{"compound": "HfNbCN", "space_group": "P4/mmm, #123", "method": "PET-OMAD-S (machine-learned potential)", "ΔH_f [eV atom⁻¹]": -1.2}
{"compound": "LiPd4AuAl2", "space_group": "R-3m", "method": "GGA-PBE", "remark": "doubtful: it includes the strain energy of another functional's geometry", "ΔH_f [eV atom⁻¹]": -0.7}
{"compound": "Cu₂Br₃", "space_group": "R3̄c, #167", "method": "r²SCAN", "remark": "doubtful: it includes the strain energy of another functional's geometry", "ΔH_f [eV atom⁻¹]": -0.5}
{"compound": "Au₄C₃", "space_group": "R3̄m, #166", "method": "GGA-PBEsol", "ΔH_f [eV atom⁻¹]": 1.6}
{"compound": "AuNiO₂", "space_group": "P4̄m2, #115", "method": "GGA-PBE", "remark": "doubtful: it includes the strain energy of another functional's geometry", "ΔH_f [eV atom⁻¹]": -0.3}
{"compound": "KScHf₂O₆", "space_group": "Amm2, #38", "method": "r²SCAN", "remark": "doubtful", "ΔH_f [eV atom⁻¹]": -3.4}
{"compound": "Sc4YInN6", "space_group": "Pm", "method": "RPBE", "remark": "doubtful: it includes the strain energy of another functional's geometry", "ΔH_f [eV atom⁻¹]": -1.5}
{"compound": "Mo₆PtAl", "space_group": "Pm3̄, #200", "method": "r²SCAN", "remark": "doubtful: it includes the strain energy of another functional's geometry", "ΔH_f [eV atom⁻¹]": -0.2}
{"compound": "TmFe₅Ge", "space_group": "Pnma, #62", "method": "GGA-PBE", "ΔH_f [eV atom⁻¹]": -0.1}
{"compound": "ordered Al₀.₇₅In₀.₂₅N", "space_group": "P4̄3m, #215", "method": "GGA-PBE", "ΔH_f [eV atom⁻¹]": -0.9}
{"compound": "HfSiO4", "space_group": "R-3m", "method": "SevenNet-l3i5 (machine-learned potential)", "ΔH_f [eV atom⁻¹]": -3.1, "experiment": "HfSiO4 (I41/amd): formation enthalpy = -2050 kJ/mol (powder, 298 K, drop solution calorimetry)"}
{"compound": "W₆PtPd", "space_group": "P4/mmm, #123", "method": "GGA-PBEsol", "remark": "doubtful: it includes the strain energy of another functional's geometry", "ΔH_f [eV atom⁻¹]": 0.1}
{"compound": "Sc₄O₃S₃", "space_group": "P2/m, #10", "method": "GGA-PBEsol", "ΔH_f [eV atom⁻¹]": -2.5}
{"compound": "TiCoNi₂Si₈", "space_group": "Cmmm, #65", "method": "GGA-PBE", "remark": "doubtful: it includes the strain energy of another functional's geometry", "ΔH_f [eV atom⁻¹]": -0.2}
{"compound": "TaP", "space_group": "P-6m2", "method": "GGA-PBEsol", "ΔH_f [eV atom⁻¹]": -1.0}
{"compound": "ordered Hg₀.₅Cd₀.₅Se", "space_group": "P6₃mc, #186", "method": "PBE+D3(BJ)", "ΔH_f [eV atom⁻¹]": -0.4}
{"compound": "Cu3Zn3P4", "space_group": "P-43m", "method": "GGA-PBEsol", "ΔH_f [eV atom⁻¹]": 0.0}
{"compound": "CdZn₅Te₆", "space_group": "Amm2, #38", "method": "SevenNet-0+D3(BJ) (machine-learned potential)", "remark": "doubtful: it relaxed to a cell whose proportions differ from the given one's by over 8%", "ΔH_f [eV atom⁻¹]": -0.1}
{"compound": "KLiTa₂O₆", "space_group": "Pmm2, #25", "method": "DFT-LDA", "ΔH_f [eV atom⁻¹]": -3.0}
{"compound": "IrAl₅", "space_group": "C2/m, #12", "method": "MACE-MPA-0 (machine-learned potential)", "ΔH_f [eV atom⁻¹]": -0.3}
{"compound": "ordered NbS₁.₅Te₀.₅", "space_group": "P3̄m1, #164", "method": "rev-vdW-DF2", "remark": "doubtful: it includes the strain energy of another functional's geometry", "ΔH_f [eV atom⁻¹]": -1.0}
{"compound": "HfWO₅", "space_group": "Amm2, #38", "method": "GGA-PBE", "remark": "doubtful: it includes the strain energy of another functional's geometry", "ΔH_f [eV atom⁻¹]": -2.6}
{"compound": "AgGaTe2", "space_group": "I4/mcm", "method": "GGA-PBEsol", "ΔH_f [eV atom⁻¹]": 0.0, "experiment": "AgGaTe2 (I-42d): formation enthalpy = -140.2 kJ/mol, or -0.3633 eV/atom"}
{"compound": "Hf2ZrC2N", "space_group": "P3m1", "method": "PET-OMat-S (machine-learned potential)", "ΔH_f [eV atom⁻¹]": -1.3}
{"compound": "Ge3CO8", "space_group": "C2", "method": "GGA-PBEsol", "ΔH_f [eV atom⁻¹]": -1.5}
{"compound": "CoMn", "space_group": "R-3m", "method": "GGA-PBEsol", "remark": "doubtful", "ΔH_f [eV atom⁻¹]": 0.0}
{"compound": "KTaO₃", "space_group": "Pm3̄m, #221", "method": "GGA-PBE", "ΔH_f [eV atom⁻¹]": -2.7, "experiment": "formation enthalpy = -1408 kJ/mol (perovskite, powder, calorimetry)"}
{"compound": "GaB3N2P2", "space_group": "Cm", "method": "DFT-LDA", "remark": "doubtful: it includes the strain energy of another functional's geometry", "ΔH_f [eV atom⁻¹]": -0.4}
{"compound": "A15 Ta₃Ge", "method": "PET-OMat-S (machine-learned potential)", "ΔH_f [eV atom⁻¹]": -0.2}
{"compound": "BaPbZrHfO₆", "space_group": "P4mm, #99", "method": "SevenNet-0 (machine-learned potential)", "ΔH_f [eV atom⁻¹]": -2.9}
{"compound": "Mo₂Ga₃", "space_group": "P4/m, #83", "method": "r²SCAN", "ΔH_f [eV atom⁻¹]": 0.0}
{"compound": "ordered Hf₀.₅Ti₀.₅Ge", "space_group": "P2₁/m, #11", "method": "r2SCAN+SOC", "remark": "doubtful: it includes the strain energy of another functional's geometry", "ΔH_f [eV atom⁻¹]": -0.6}